Simulation summary

With PBE, we obtain for Mn3Ir [P63/mmc] (-2.25% uniaxial strain along [1-100]) a lattice constant a of 5.092 Å, a cell length c of 4.057 Å, a crystallographic density D_x of 12.82 g/cm3, an average distance from each atom to its closest neighbor of 2.441 Å, a shortest Mn–neighbor distance in the first coordination shell of 2.406 Å and a distance from Mn to its farthest first-shell neighbor of 2.782 Å. As measured, unstrained Mn3Ir (L12 (AuCu3 type), Pm-3m) has a density of 11070 kg/m³.
Calculations on Zn2GaAl3O8 [Cm] (-1.5% biaxial strain in the (010) plane) with LDA yield a lattice constant a of 16.70 Å, a b of 3.116 Å, a cell length c of 5.230 Å, a crystallographic density D_x of 5.025 g/cm3, an average distance from each atom to its closest neighbor of 1.872 Å and a shortest Ga–neighbor distance in the first coordination shell of 1.800 Å.
Calculations on monoclinic Nb6C5 (+1.2% biaxial strain in the (001) plane) with PBEsol yield a lattice constant a of 5.506 Å, a b of 9.515 Å, a cell length c of 5.400 Å, a crystallographic density D_x of 7.714 g/cm3, an average distance from each atom to its closest neighbor of 2.136 Å and a shortest C–neighbor distance in the first coordination shell of 2.102 Å. In experiments on Nb6C5 (C2/m), a = 5.447, b = 9.435, c = 5.447 Å (diffraction, on the paper's own axes).
With PBE, we obtain for Ni [Im-3m] a lattice constant a of 2.801 Å, a crystallographic density D_x of 8.872 g/cm3 and an average distance from each atom to its closest neighbor of 2.426 Å. In the lab, Ni (Im-3m) shows a = 2.82 Å (film, 3.5 nm, grazing-angle XRD). In the lab, Ni (cubic, Fm-3m) shows a density of 8.9 g/cm³ (293 K).
Calculations on Mg5ZnO6 [C2/m] (+0.75% biaxial strain in the (010) plane) with PBE yield a lattice constant a of 15.77 Å, a b of 3.005 Å, a cell length c of 5.258 Å, a crystallographic density D_x of 3.997 g/cm3, an average distance from each atom to its closest neighbor of 2.129 Å and a shortest O–neighbor distance in the first coordination shell of 2.116 Å.
With PBEsol, we obtain for Al5BN3P3 [Cm] (at 6 GPa) a lattice constant a of 12.33 Å, a b of 3.292 Å, a cell length c of 8.134 Å, a crystallographic density D_x of 2.947 g/cm3, an average distance from each atom to its closest neighbor of 1.924 Å and a shortest Al–neighbor distance in the first coordination shell of 1.826 Å.
With PBE+D3(BJ), we obtain for SnSSe [P2/m] a lattice constant a of 5.929 Å, a b of 3.757 Å, a cell length c of 6.491 Å, a crystallographic density D_x of 5.277 g/cm3, an average distance from each atom to its closest neighbor of 2.638 Å and a lattice angle β of the conventional cell of 90.62 degrees.
With PBEsol, we obtain for Ba2Mn2Sb2O [P63/mmc] (+2% biaxial strain in the (0001) plane) a lattice constant a of 4.738 Å, a cell length c of 19.33 Å, a crystallographic density D_x of 5.692 g/cm3, an average distance from each atom to its closest neighbor of 2.539 Å, a shortest Ba–neighbor distance in the first coordination shell of 2.736 Å and a distance from Ba to its farthest first-shell neighbor of 3.518 Å. Experiment gives unstrained Ba2Mn2Sb2O (P63/mmc) a = 4.703, c = 19.94 Å (295 K, powder X-ray diffraction).
Calculations on Li2TaNbO6 [R-3] (-2% uniaxial strain along [1-100]) with PBEsol yield a lattice constant a of 5.092 Å, a cell length c of 13.82 Å, a crystallographic density D_x of 6.095 g/cm3, an average distance from each atom to its closest neighbor of 1.966 Å, a shortest Ta–neighbor distance in the first coordination shell of 1.979 Å and a distance from Ta to its farthest first-shell neighbor of 1.986 Å.
Calculations on gamma-Si3N4 with PBE yield a lattice constant a of 7.788 Å, a crystallographic density D_x of 3.946 g/cm3, an average distance from each atom to its closest neighbor of 1.816 Å, a shortest N–neighbor distance in the first coordination shell of 1.786 Å and a distance from N to its farthest first-shell neighbor of 1.891 Å. In experiments on it, a = 7.8 Å (γ, powder, X-ray diffraction) and the density is 3.93 g/cm³ (cubic spinel, approximate, high-pressure phase metastable at ambient pressure).
Calculations on CdRuPAs [R3m] with PBE yield a lattice constant a of 3.848 Å, a cell length c of 20.57 Å, a crystallographic density D_x of 6.029 g/cm3 and an average distance from each atom to its closest neighbor of 2.356 Å.
Calculations on CdZnS2 [P-4m2] (at 3 GPa) with PBEsol yield a lattice constant a of 3.875 Å, a cell length c of 5.599 Å, a crystallographic density D_x of 4.777 g/cm3, an average distance from each atom to its closest neighbor of 2.350 Å, a shortest Zn–neighbor distance in the first coordination shell of 2.307 Å and a distance from Zn to its farthest first-shell neighbor of 2.307 Å.
Calculations on NaLaAg2Zn2 [Cm] (+1.6% uniaxial strain along [010]) with PBEsol yield a lattice constant a of 10.34 Å, a b of 4.738 Å, a cell length c of 7.233 Å, a crystallographic density D_x of 6.572 g/cm3, an average distance from each atom to its closest neighbor of 2.762 Å and a shortest La–neighbor distance in the first coordination shell of 3.069 Å.
Calculations on Ga5AlN5P [P3m1] with PBE yield a lattice constant a of 3.299 Å, a cell length c of 16.42 Å, a crystallographic density D_x of 5.113 g/cm3, an average distance from each atom to its closest neighbor of 2.002 Å, a shortest N–neighbor distance in the first coordination shell of 1.964 Å and a distance from N to its farthest first-shell neighbor of 2.003 Å.
With PBEsol, we obtain for Hf2ZrTiSi4 [Pm] (-0.75% biaxial strain in the (100) plane) a lattice constant a of 5.196 Å, a b of 3.700 Å, a cell length c of 6.725 Å, a crystallographic density D_x of 7.815 g/cm3, an average distance from each atom to its closest neighbor of 2.537 Å and a shortest Hf–neighbor distance in the first coordination shell of 2.634 Å.
With PBE+D3(BJ), we obtain for CdI2-type HfSe2 a lattice constant a of 3.717 Å, a cell length c of 6.087 Å, a crystallographic density D_x of 7.668 g/cm3 and an average distance from each atom to its closest neighbor of 2.669 Å. In experiments on it, a = 3.742, c = 6.16 Å and the density is 7.46 g/cm³.
With PBE, we obtain for InAlO3 [R3c] a lattice constant a of 5.199 Å, a cell length c of 13.52 Å, a crystallographic density D_x of 5.977 g/cm3 and an average distance from each atom to its closest neighbor of 1.951 Å.
Calculations on 4H-SiC with PBEsol yield a lattice constant a of 3.078 Å, a cell length c of 10.07 Å, a crystallographic density D_x of 3.223 g/cm3, an average distance from each atom to its closest neighbor of 1.884 Å, a shortest C–neighbor distance in the first coordination shell of 1.883 Å and a distance from C to its farthest first-shell neighbor of 1.894 Å. In the lab, it shows a = 3.081, c = 10.085 Å (4H) and a density of 3.2 g/cm³ (4H).
With PBEsol, we obtain for CoPt2NiSi4 [Pm] (+2% uniaxial strain along [001]) a lattice constant a of 5.298 Å, a b of 3.371 Å, a cell length c of 5.949 Å, a crystallographic density D_x of 9.693 g/cm3, an average distance from each atom to its closest neighbor of 2.313 Å and a shortest Pt–neighbor distance in the first coordination shell of 2.370 Å.
With PBE, we obtain for Ca3MgF8 [Cmmm] a lattice constant a of 7.559 Å, a b of 10.79 Å, a cell length c of 3.843 Å, a crystallographic density D_x of 3.140 g/cm3, an average distance from each atom to its closest neighbor of 2.271 Å and a shortest Mg–neighbor distance in the first coordination shell of 2.204 Å.
Calculations on W2Mo2S5Te3 [Cm] (-1.5% biaxial strain in the (010) plane) with PBE+D3(BJ) yield a lattice constant a of 15.62 Å, a b of 3.298 Å, a cell length c of 11.07 Å, a crystallographic density D_x of 7.529 g/cm3, an average distance from each atom to its closest neighbor of 2.466 Å and a shortest Mo–neighbor distance in the first coordination shell of 2.390 Å.
Calculations on GeSb2Te4 [R-3m] with r²SCAN yield a lattice constant a of 4.294 Å, a cell length c of 39.27 Å, a crystallographic density D_x of 6.566 g/cm3 and an average distance from each atom to its closest neighbor of 3.004 Å. In experiments on GeSb2Te4 (R-3m), a = 4.24, c = 41.125 Å (stable, layered) and the density is 6.467 g/cm³ (stable, layered, calculated from lattice parameters).
With PBE, we obtain for a 2D slab of Sb2S3 a lattice constant a of 3.852 Å, a b of 9.322 Å, an average distance from each atom to its closest neighbor of 2.516 Å, a thickness excluding van der Waals radii of 6.647 Å, a shortest Sb–neighbor distance in the first coordination shell of 2.489 Å and a distance from Sb to its farthest first-shell neighbor of 2.785 Å.
Calculations on Ni11Ge2Te4 [P4mm] (+1% biaxial strain in the (001) plane) with rVV10 yield a lattice constant a of 3.797 Å, a cell length c of 18.95 Å, a crystallographic density D_x of 7.911 g/cm3, an average distance from each atom to its closest neighbor of 2.526 Å, a shortest Te–neighbor distance in the first coordination shell of 2.527 Å and a distance from Te to its farthest first-shell neighbor of 2.686 Å.